Simulation summary

| Formula | Symmetry | Case | Functional | Remark | Result | observed |
|---|---|---|---|---|---|---|
| GeO8TiZr2 | P2 | Sb_Ge defect, substitution level 1/4 | r2SCAN | doubtful: two programs disagree under PBEsol | substitution energy E_sub 1.66 eV | - |
| (11-20)-oriented Ca2F2S surface | P-3m1 | d_slab = 9.7 Å | PBEsol | - | γ_surf 0.75 J m⁻² | - |
| Au2CaSi2 | Fmmm | - | PET-OMat-S (machine-learned potential) | - | V/N 19.4 Å3/atom | Au2CaSi2 (I4/mmm): volume 18.70 Å³/atom (diffraction) |
| Ti2Co3Al3 | P4mm | Si substituting for Al (12-fold site), 1 in 12 | PBEsol | - | near-Fermi-level density of states (DOS, window half-width ≈ 0.4 eV) 0.631 states/eV per atom | - |
| K2VBr6 | Fm-3m | - | r2SCAN | - | lattice parameter along the a axis 10.32 Å; density ρ 3.681 g/cm^3; average distance from each atom to its closest neighbor 2.740 Å; minimum atomic pair distance r_min 2.481 Å | - |
| C2OTi3 | C2/m | - | r2SCAN | - | lattice parameter along the a axis 5.275 Å; unit cell dimension b 9.125 Å; length of lattice vector c 5.298 Å; density ρ 5.073 g/cm^3; average distance from each atom to its closest neighbor 2.116 Å; ∠(a, c) of the conventional cell 109.5 degrees | - |
| BrF3PdRb2 | Amm2 | - | PBEsol | - | Hill-averaged shear modulus GH 9.38 GPa; Hill Young's modulus EH 24.04 GPa; ν_VRH 0.282; longitudinal wave velocity of the polycrystalline aggregate 2.654 km/s; transverse sound velocity vt of the polycrystalline aggregate 1.463 km/s | - |
| Ca4Ag3Ge | R-3m | Bi substituting for Ge, 1 in 4 | MS1 | doubtful: it includes the strain energy of another functional's geometry | substitution energy E_sub -0.53 eV | - |